Calculations on LiC (No. 71) (biaxial ε∥ = +1.2%, (001) plane) with DFT (PBEsol) yield an a of 3.616 angstrom, a unit-cell edge length b of 4.865 angstrom, a cell length c of 5.285 angstrom, a D_calc of 1.354 g/cm³, an average nearest-neighbor distance ⟨dNN⟩ of 1.730 angstrom and a min. C–1NN distance of 1.260 angstrom. Measurements on LiC (Immm) find a = 3.656, b = 4.834, c = 5.442 Å (single crystal, powder X-ray diffraction, on the paper's own axes). Measurements on unstrained LiC (orthorhombic, Immm) find a density of 1.31 g/cm³ (X-ray).
With DFT (PBE), we obtain for LiMg6GaO8 (No. 123) (-2% [110] uniaxial strain) an a of 4.192 angstrom, a cell length c of 8.547 angstrom, a D_calc of 3.876 g/cm³, an average nearest-neighbor distance ⟨dNN⟩ of 2.042 angstrom, a min. O–1NN distance of 1.936 angstrom and a largest O–ligand distance in the first coordination shell of 2.337 angstrom.
With DFT (PBEsol), we obtain for ZrSi2O6 (No. 21) (P = 2 GPa) an a of 5.153 angstrom, a unit-cell edge length b of 9.818 angstrom, a cell length c of 5.975 angstrom, a D_calc of 2.674 g/cm³, an average nearest-neighbor distance ⟨dNN⟩ of 1.651 angstrom and an average distance from the Zr site to its 4 nearest neighbors of 1.938 angstrom.
Calculations on GaAlN2 (No. 156) with DFT (PBEsol) yield an a of 3.147 angstrom, a cell length c of 15.28 angstrom, a D_calc of 4.743 g/cm³, an average nearest-neighbor distance ⟨dNN⟩ of 1.910 angstrom, a min. Ga–1NN distance of 1.929 angstrom and a largest Ga–ligand distance in the first coordination shell of 1.962 angstrom.
Calculations on Ba2SrTi3O9 (No. 65) with DFT (PBE) yield an a of 5.653 angstrom, a unit-cell edge length b of 16.94 angstrom, a cell length c of 3.994 angstrom, a D_calc of 5.641 g/cm³, an average nearest-neighbor distance ⟨dNN⟩ of 2.156 angstrom and a min. Ti–1NN distance of 1.984 angstrom.
Calculations on tetragonal zirconium oxide (P = 1.5 GPa) with DFT (PBEsol) yield an a of 3.579 angstrom, a cell length c of 5.156 angstrom, a D_calc of 6.194 g/cm³, an average nearest-neighbor distance ⟨dNN⟩ of 2.076 angstrom, a min. Zr–1NN distance of 2.076 angstrom and a largest Zr–ligand distance in the first coordination shell of 2.076 angstrom. When ZrO2 (P42/nmc) at ambient pressure is measured, a = 3.599, c = 5.159 Å (powder X-ray diffraction). When ZrO2 (tetragonal, P42/nmc) at ambient pressure is measured, the density is 6.1 g/cm³ (theoretical density).
Calculations on MgPdF4 (No. 65) (biaxial ε∥ = +2%, (010) plane) with DFT (PBE) yield an a of 6.878 angstrom, a unit-cell edge length b of 6.662 angstrom, a cell length c of 3.450 angstrom, a D_calc of 4.343 g/cm³, an average nearest-neighbor distance ⟨dNN⟩ of 2.060 angstrom and a min. F–1NN distance of 2.009 angstrom.
Calculations on Mn3Ir2Al3 (No. 187) (+2% [0001] uniaxial strain) with DFT (PBE) yield an a of 4.242 angstrom, a cell length c of 7.959 angstrom, a D_calc of 8.439 g/cm³, an average nearest-neighbor distance ⟨dNN⟩ of 2.532 angstrom, a min. Al–1NN distance of 2.449 angstrom and a largest Al–ligand distance in the first coordination shell of 2.813 angstrom.